DFT results

We ran GGA-PBE on Li3Si in P63/mmc and found that its heat of formation is -0.15 eV/atom.
We ran HSE06 on 2H-tungsten sulfoselenide and found that its calculated bandgap energy is 1.46 eV. Experiment gives WSeS (P3m1) an optical gap of 1.89 eV (film, 1 layer, 4 K, reflectance contrast and photoluminescence).
We ran r²SCAN on Lu2YAl3 in P-3m1 and found that its shear modulus G is 40 GPa and its modulus of elasticity is 101 GPa.
When Fe7NiRh in R3 is calculated with r²SCAN, the heat of formation is -0.07 eV/atom.
We ran r²SCAN on Sr2MnO3Cl in P4/nmm and found that its mass density is 4.74 g/cm³, its decomposition energy (negative if stable) is 4 meV per atom, its cohesive energy E_c is 5.12 eV/atom and its D(E_F) is 0.14 per eV per atom.
We ran r²SCAN+rVV10 on Ba5CaIn2O2 in I4/mmm and found that its mass density is 5.28 g/cm³, its decomposition energy (negative if stable) is 70 meV per atom, its cohesive energy E_c is 3.87 eV/atom and its D(E_F) is 0.80 per eV per atom.
We ran r²SCAN on CuCr4VS8 in Cm and found that its mass density is 4.03 g/cm³ and its cohesive energy E_c is 4.29 eV/atom.
When CrVMoO6 in Pmn21 (transition: Curie) is calculated with r²SCAN+U fit to orders, mean field, the MFA Curie temperature from a fit to different magnetic orderings is 284 K.
When BaFeON in Cmce is calculated with r²SCAN, the mass density is 5.69 g/cm³, the decomposition energy (negative if stable) is 54 meV per atom and the cohesive energy E_c is 4.98 eV/atom.
When Tl3TmTeSe5 in Cm is calculated with HSE06 (remark: 4f levels left out), the calculated bandgap energy is 0.80 eV.
When Mn3Ru3GeAs2 in P-62m is calculated with r²SCAN, the site magnetic moment (max.) is 3.90 Bohr magnetons, the μ_0M_s is 1.17 T, the abs(P(E_F)) is 11 % and the FM stabilisation energy against the most favourable competing order is 44 meV per magnetic atom.
We ran r²SCAN+rVV10 on AgAuIn2Se4 in Pc and found that its mass density is 6.51 g/cm³, its decomposition energy (negative if stable) is 46 meV per atom and its cohesive energy E_c is 3.31 eV/atom.
We ran r²SCAN on LaMnO3 in R-3c (transition: Curie) and found that its energy of the spin-disordered state relative to the magnetically ordered state is 148 meV per spin, its ratio of spin-disordered to spin-ordered local moment magnitude is 97 % and its pressure difference Δp (magnetically disordered minus ordered) is -0.6 GPa.
We ran G0W0@HSE06 on AgCoF3 in R-3c (start: HSE06) and found that its HSE06+G0W0 band gap is 4.57 eV, its minimum spin-conserving direct band gap (HSE06+G0W0) is 4.62 eV, its spin splitting of the conduction band edge (HSE06+G0W0) is 0.00 eV and its VBM exchange splitting ΔE_ex (G₀W₀/HSE06) is 0.00 eV.
When Ho2LuScS6 in R3 is calculated with HSE06 (remark: 4f levels left out), the calculated bandgap energy is 3.06 eV.
We ran r²SCAN+rVV10 on AcRu2As2 in I4/mmm and found that its heat of formation is -0.84 eV/atom.